Simulation summary

| Compound | Symmetry | System | Functional | Remark | Result | observed |
|---|---|---|---|---|---|---|
| La₂BiTe (lanthanum bismuth telluride) | Pmmn, orthorhombic | - | HSEsol | - | DOS near EF (about ±0.4 eV) 0.410 states/eV per atom | - |
| ordered Ba₀.₅Sr₀.₅AuO₄ | P1, triclinic | - | r2SCAN | doubtful | formation enthalpy -1.13 eV atom⁻¹ | - |
| GaCa₂BaO₄F | I4/mcm, tetragonal | -1% equibiaxial strain in (001) | HSE06 | - | calculated smallest direct gap 6.121 eV; strain energy 2.117 meV per atom; average in-plane stress (tensile positive) -2.216 GPa | - |
| TiSn₂PtSe₈ (titanium tin platinum selenide) | P2/m, monoclinic | - | PBE0 | - | calculated smallest direct gap 1.322 eV | - |
| In4Al2N3As3 | P3m1 | - | HSE06 | doubtful: it includes the strain energy of another functional's geometry | formation enthalpy -0.05 eV atom⁻¹ | - |
| C₃H₅NSe₂ | P-1, triclinic | at the lattice parameters of C₃H₅NS₂ | rVV10 | doubtful | effective mass of electrons 2.96 m_0 | - |
| C₃H₅NS₂ | P-1, triclinic | P = 1.5 GPa | HSE06+D3 | - | lattice parameter a 5.263 angstrom; unit-cell parameter b 6.252 angstrom; c lattice constant 7.444 angstrom; density 1.747 g/cm³; mean nearest-neighbor separation 1.208 angstrom; shortest bond length from S to its first coordination sphere 1.664 angstrom | C3H5NS2 (P-1): a = 5.484, b = 6.5, c = 7.676 Å (single crystal, 150 K, single-crystal diffraction, on the paper's own axes) |
| Ti₂Co₃Ge (titanium cobalt germanide) | P6₃/mmc, hexagonal | - | HSE06 | - | DOS near EF (about ±0.4 eV) 0.602 states/eV per atom | - |
| ScGe₂ (scandium germanide) | Cmcm, orthorhombic | shear strain of +2.25% between the [100] and [001] directions | HISS | - | calculated energy band gap 0.00 eV | unstrained ScGe2 (Cmcm): band gap = 0 eV (a metal, no gap) |
| NbMo2Pt2Al4 | C222 | at 4 GPa | rVV10 | - | DOS near EF (about ±0.2 eV) 0.776 states/eV per atom | - |
| Hg₇Se₅Te₂ | R3m, rhombohedral | - | PET-OMAD-S+D3(BJ) (machine-learned potential) | - | cell volume per atom 29.4 Å³/atom | - |
| intermetallic MgPt₂Ga | Fm-3m, cubic | - | WC | doubtful: the cell is unstable against strain in DFT | single-crystal elastic constant C11 119.6 GPa; single-crystal elastic constant C12 177.5 GPa; single-crystal elastic constant C44 73.32 GPa | - |
| Ga4Se3S2 | C2/m | - | r2SCAN | - | cell volume per atom 20.3 Å³/atom | - |
| Sr2MoO5 | I4mm | - | AM05 | - | calculated energy band gap 3.31 eV | - |
| TlHf₂C MAX phase | - | ε_[0001] = +1.5%, uniaxial | HSE12s | - | DOS near EF (about ±0.2 eV) 0.179 states/eV per atom | - |
| intermetallic FePt₂Ni | Pmmm, orthorhombic | - | HSE06 | - | DOS near EF (about ±0.2 eV) 0.308 states/eV per atom; spin polarization near the Fermi level -29.57 %; highest spin moment of any atom 3.593 Bohr magnetons | - |